Calculated properties

non-SCC DFTB (tight binding) predicts that w-boron nitride (remark: without LO-TO splitting) has an ω_max(Γ) of 962 cm-1. When BN (hexagonal, AA' stacking, P63/mmc) is measured, the highest zone-centre phonon is 1367 cm⁻¹ (infrared spectroscopy).

PBEsol gives LaKNBr (R3m) ((11-20) plane strained biaxially by -0.8%) a static εr of 13.0.

PBEsol predicts that AlGaO3 (R3m) (remark: doubtful) has an electronic density of states near the Fermi level (within about 0.2 eV) of 0.056 states/eV per atom.

PBEsol gives FeMgBaH6 (F-43m) a me* of 1.00 m_0.

PBEsol gives Au2CuSn3 (R-3c) (at 1.5 GPa) a ΔV/V of -1.552 %.

SevenNet-l3i5 (machine-learned potential) predicts that MoP (P-6m2) (+2% biaxial strain in the (10-10) plane) (remark: without LO-TO splitting) has an ω_max(Γ) of 361 cm-1. When unstrained MoP (P-6m2) is measured, the highest zone-centre phonon is 409 cm⁻¹ (single crystal, Raman at room temperature).

LDA predicts that In2Ga3BSb6 (P3m1) has a density of 5.837 g cm⁻³, a mean distance to the closest neighbouring atom of 2.567 Å, a unit-cell parameter a of 4.277 Å, a c-axis lattice parameter of 21.20 Å and a ⟨d⟩ from the B site to its 4 NNs of 2.476 Å.

GLLB-SC predicts that ordered Sn0.25Si0.75O2 (R3m) (at 1.5 gigapascals) has a calculated bandgap of 6.38 eV.

revTPSS predicts that SnPbSTe (P4/mmm) (at 3 gigapascals) has a mean atomic volume of 28.0 Å³/atom.

PET-OMAD-S (machine-learned potential) predicts that GaTi2Si (P6_3/mmc) has a modulus of rigidity (Hill average) of 21.67 GPa, an aggregate Young's modulus Y (VRH) of 60.76 GPa, a C11 of 102.5 GPa, a C12 of 99.94 GPa, a C13 of 98.10 GPa and a C33 of 159.0 GPa.

HSE06 predicts that Sc2O3 (scandia) (R-3) has a calculated bandgap of 5.98 eV. As measured, Sc2O3 (cubic, Ia-3) has a band gap of 6.0 eV.

r²SCAN+D3(BJ) predicts that Sn5CdO6 (P4mm) has an enthalpy of formation of -1.30 eV atom⁻¹.

GLLB-SC predicts that Cd2ZnCl6 (C2/m) (+0.8% biaxial strain in the (010) plane) has a me* of 0.44 m_0.

PBE+D3(BJ) predicts that Nb3MoS7Se (P3m1) has a mean atomic volume of 18.6 Å³/atom.

LDA predicts that a sheet of Sb2Te3 (antimony(III) telluride) (strained -0.5% along both in-plane axes) has a calculated bandgap of 0.69 eV.

r2SCAN predicts that ordered Ta0.5Nb0.5C (R-3m) has an electronic density of states near the Fermi level (within about 0.2 eV) of 0.346 states/eV per atom.

r2SCAN gives V2H (divanadium hydride) (I4_1/amd) ((001) plane strained biaxially by -1%) an ε⊥ (normal to the (001) plane) of 0.665 %.

SCAN gives NiTa3Si4 (Pm) (remark: doubtful: the average over energy may be far from the value at the Fermi level itself, and can even change the other way) an electronic density of states near the Fermi level (within about 0.2 eV) of 0.417 states/eV per atom.

LAK predicts that Sn2HfZrO6 (P4/mmm) (remark: doubtful) has a harmonic mean of the directional hole effective masses of 0.436 m_0.

LDA predicts that Ag2Au2PdSb (P-4m2) has a mean atomic volume of 19.9 Å³/atom.

RPBE gives A15 Nb3Sb ([110] axis strained uniaxially by +1%) (remark: doubtful) an electronic density of states near the Fermi level (within about 0.2 eV) of 0.476 states/eV per atom.

LDA gives ordered Si0.5Ge0.25Sn0.25 (P-4m2) (remark: without LO-TO splitting) an ω_max(Γ) of 379 cm-1.

revTPSS gives PbSiCTe (R3m) (remark: doubtful: it includes the strain energy of another functional's geometry) an enthalpy of formation of 0.60 eV atom⁻¹.

PBE+U predicts that Ni4B6O15 (R3) has a highest spin moment of any atom of 1.630 μ_B.

PBE predicts that ordered AlP0.25Sb0.75 (Pmm2) has a me* of 0.17 m_0.

WC predicts that Ti2O3 (R-3m) (at 1.5 GPa) has a calculated min. direct gap of 0.517 eV.

GFN1-xTB (tight binding) predicts that Ga2InP2As (I-4m2) has a mean atomic volume of 23.7 Å³/atom.

PBE predicts that Ti3VO8 (Cm) (+1% biaxial strain in the (001) plane) has a highest spin moment of any atom of 0.702 μ_B, a strain energy of 1.800 meV/atom and an average in-plane stress (tensile positive) of 2.505 GPa.

PBEsol gives Ba2YNbO6 (Fm-3m) (-2% biaxial strain in the (111) plane) a static εr of 68.8. When unstrained Ba2YNbO6 (Fm-3m) is measured, the static permittivity is 33 (at 1 MHz).

WC gives ordered Ta0.5Nb0.5W (Pmmm) an enthalpy of formation of -0.06 eV atom⁻¹.

PBEsol predicts that AlInNSb (P3m1) has a softest optical mode frequency at q = 0 (negative if unstable) of 60.58 cm-1.

PW91 predicts that L12 Rh3Ta has an enthalpy of formation of -0.60 eV atom⁻¹.